First-principles data

LDA run on double perovskite Ca₂FeReO₆(010) slab, slab thickness = 5.5 Å (remark: doubtful: it includes the strain energy of another functional's geometry) finished: surface energy γ = 1.40 J m⁻²
HSEsol run on monoclinic Au₄Ag₃In₂(100) slab [C2/m, #12], slab thickness = 8.8 Å finished: theoretical band gap E_g = 0.00 eV
HSE06 run on monoclinic CoNi₄Si₁₀ [C2/m, #12] finished: electronic DOS in a window of about ±0.4 eV centered on the Fermi energy = 0.162 states/eV per atom
PET-MAD-S 1.6 (machine-learned potential) run on tetragonal Ba₈Mg₂InSn [I4/mmm, #139] finished: polycrystalline shear wave velocity = 1.413 km/s, Debye temperature Θ_D from the average sound velocity = 127.8 K
PBEsol run on ScSe [Cmcm] finished: mean atomic volume = 19.7 Å³ per atom [expt.: ScSe (Fm-3m): volume = 20.09 Å³/atom (diffraction)]
PBEsol run on monoclinic NbVC [C2/m, #12], neutral vanadium-on-Nb antisite, relative to the pure elements, supercell of 36 atoms finished: E_form = 0.00 eV
PBEsol run on cubic WMo(111) slab [Fd3̄m, #227], slab thickness = 10.9 Å finished: electronic DOS in a window of about ±0.2 eV centered on the Fermi energy = 0.463 states/eV per atom
TPSSh run on tetragonal Cs₃KS₂ [P4̄m2, #115], Ba replacing Cs (site 2 of 3), 1 out of 12 finished: theoretical widest band gap in the vicinity of the Fermi level = 2.043 eV, total spin magnetic moment of the cell = 1 μB, largest on-site spin moment = 0.006 μB
BEEF-vdW run on hexagonal KCuTe [P6₃/mmc, #194], Cd replacing Cu, 1 out of 8 (remark: doubtful: the moment doesn't fit the electron count, so bands are partly filled on this k-mesh) finished: theoretical widest band gap in the vicinity of the Fermi level = 0.217 eV, theoretical HOMO-LUMO gap = 0.000 eV
HSE06 run on monoclinic Ti₂Ta₂Ge₃Si₅ [C2, #5], In replacing Si (next to 4 Ge, 5 Si, 3 Ta and 2 Ti), 1 out of 10 (remark: doubtful: it includes the strain energy of another functional's geometry) finished: substitution energy = 1.24 eV
PET-OMAD-S+D3(BJ) (machine-learned potential) run on orthorhombic BeZn₂S₃ [Imm2, #44] finished: mean atomic volume = 16.9 Å³ per atom
PBEsol run on monoclinic La₂Ni₂Ga [C2/c, #15], Cd replacing Ga, 1 out of 6 finished: electronic DOS in a window of about ±0.4 eV centered on the Fermi energy = 0.760 states/eV per atom